{"compound": "monoclinic LuOI", "space_group": "C2/m", "method": "r²SCAN+D4", "εs": 11.6}
{"compound": "tetragonal TlBaLaF6", "space_group": "I4mm", "method": "GGA-PBEsol", "εs": 11.2}
{"compound": "tetragonal SmBiV2O8", "space_group": "I-4", "method": "r²SCAN", "εs": 48.8}
{"compound": "tetragonal RaCaPb2F8", "space_group": "P4/mmm", "method": "r²SCAN", "εs": 28.8}
{"compound": "monoclinic SrSc2Se4", "space_group": "P2/m", "method": "r²SCAN+rVV10", "εs": 15.2}
{"compound": "orthorhombic Na2PtSe2", "space_group": "Cmc21", "method": "r²SCAN+rVV10", "εs": 11.3}
{"compound": "rhombohedral AgScS2", "space_group": "R-3m", "method": "r²SCAN+rVV10", "εs": 25.4}
{"compound": "tetragonal PbI2", "space_group": "I41/amd", "expt.": "PbI2 (P-3m1): static permittivity = 20.8 (at 0.5 to 1 MHz)", "method": "r²SCAN+rVV10", "εs": 30.6}
{"compound": "TaOCl3", "space_group": "P42/mnm", "method": "r²SCAN", "εs": 28.3}
{"compound": "hexagonal NaZnP", "space_group": "P-6m2", "method": "r²SCAN", "εs": 13.4}
{"compound": "rhombohedral perovskite CsGeCl3", "method": "r²SCAN", "εs": 10.8}
{"compound": "tetragonal LiTlSe", "space_group": "P4/nmm", "method": "r²SCAN", "εs": 46.2}
{"compound": "triclinic In3Sn4P3S4", "space_group": "P1", "method": "r²SCAN+rVV10", "εs": 24.9}
{"compound": "tetragonal LaBiO2Te", "space_group": "I41/amd", "method": "r²SCAN+rVV10", "εs": 36.4}
{"compound": "triclinic CsSnTaS5", "space_group": "P1", "method": "r²SCAN+rVV10", "εs": 12.1}
{"compound": "triclinic KC4N3", "space_group": "P-1", "method": "r²SCAN", "εs": 3.7}
{"compound": "orthorhombic KMgBr3", "space_group": "Cmcm", "method": "r²SCAN+rVV10", "εs": 6.9}
{"compound": "CdZn(SeCN)4", "space_group": "I-4", "method": "r²SCAN", "εs": 4.8}
{"compound": "Bi2O2Se", "space_group": "P-3", "expt.": "Bi2O2Se (I4/mmm): static permittivity = 500 (single crystal, in the basal plane, infrared reflectivity fit)", "method": "r²SCAN", "εs": 87.1}
{"compound": "orthorhombic Lu2Se2ClF", "space_group": "Cmcm", "method": "r²SCAN+D4", "εs": 10.9}
{"compound": "monoclinic PtP2H2", "space_group": "P21/c", "method": "r²SCAN+rVV10", "εs": 11.1}
{"compound": "monoclinic GeAs", "space_group": "C2/m", "method": "r²SCAN+rVV10", "εs": 13.9}
{"compound": "rhombohedral HoCu3Br6", "space_group": "R3", "method": "r²SCAN", "εs": 6.6}
{"compound": "monoclinic RhAs2", "space_group": "P21/c", "method": "r²SCAN", "εs": 32.3}
{"compound": "cubic IrSI", "space_group": "F-43m", "method": "r²SCAN", "εs": 8.9}
{"compound": "spinel CdSc2Se4", "method": "r²SCAN+rVV10", "εs": 15.5}
{"compound": "SbBO3", "space_group": "P21/c", "method": "r²SCAN", "εs": 41.7}
{"compound": "trigonal ScMgCuAsP", "space_group": "P3m1", "method": "r²SCAN", "εs": 25.7}
{"compound": "tetragonal LaOI", "space_group": "P4/nmm", "method": "r²SCAN+rVV10", "εs": 11.9}
{"compound": "orthorhombic OsAsP", "space_group": "Pmn21", "method": "r²SCAN", "εs": 28.4}
{"compound": "cubic LaPtSb", "space_group": "F-43m", "method": "r²SCAN", "εs": 21.2}
{"compound": "MgSiF6", "space_group": "Imma", "method": "r²SCAN+rVV10", "εs": 4.1}